Simulation summary

Crystal  Symmetry  Case  Functional  Remark  Result  expt.
Ni9Pt28  R-3  -  r2SCAN  -  formation energy from the elements 0.03 eV per atom  -
SbSe2  Cmc21  -  r²SCAN+rVV10  -  shear modulus G 13 GPa; Young's modulus E 33 GPa  -
Na12Nb4O15(O2)  P1  (001) surface  r2SCAN  -  surface energy σ 0.73 J/m²  -
Ba4Nb6O13  I4/mmm  -  a learned potential, on a structure that the potential relaxed and DFT didn't  -  V_MLIP (MLIP-relaxed geometry, not DFT-relaxed) 14.02 Å3/atom; energy of formation ΔE_f from a machine-learned interatomic potential at the geometry optimized with that potential rather than DFT -2.920 eV per atom; MLP-predicted formation energy with respect to competing phases for a structure relaxed by the MLP only, without DFT 28 meV atom⁻¹  -
magnesium sulfide (MgS)  Pnma  -  r2SCAN  -  volume per atom 23.1 Å3/atom  MgS (Fm-3m): volume 17.61 Å³/atom (diffraction)
BaSc2Te4  Pnma  -  r2SCAN  -  magnetization M 0.00 μ_B/atom  -
InGeAsO6  P321  -  r²SCAN+rVV10  -  shear modulus G 107 GPa; Young's modulus E 276 GPa  -
(150) Mg2VB5 surface  Cmcm  -  r2SCAN  -  surface energy σ 2.16 J/m²  -
AlSb  P42/mnm  -  HSE06 with spin-orbit coupling  -  offset of the lowest direct bandgap above the fundamental bandgap (HSE06 hybrid functional with spin–orbit interaction) 0.17 eV; HSE06 band gap reduction due to spin-orbit coupling 0.22 eV  -
Sc3Zr5N8  R-3m  -  r²SCAN+rVV10  -  mass density 6.22 g/cc; signed distance to the hull of all other phases (positive above) 8 meV atom⁻¹; E_coh per atom 7.20 eV per atom; electronic density of states at the Fermi level N(E_F) 0.24 per eV per atom  -
BeAl2SiO6  Pnma  -  r2SCAN  -  bulk elastic modulus 252 GPa  -
Nb2B  I4/mcm  -  r2SCAN  -  shear modulus G 157 GPa; Young's modulus E 383 GPa  -
inverse Heusler Fe2CoGe  -  -  r2SCAN  -  mean energy for a set of vacant lattice sites 0.38 eV  -
MgCdTeS  I4/mmm  -  r2SCAN  -  volume per atom 30.1 Å3/atom  -
(10-17) YInO2 surface  R-3m  -  r²SCAN+rVV10  perhaps lowered by a distortion  surface energy σ 0.30 J/m²  -
Ni11Ir24Sb  Pmmm  -  r2SCAN  the magnetic order is undecided  magnetization M 0.04 μ_B/atom  -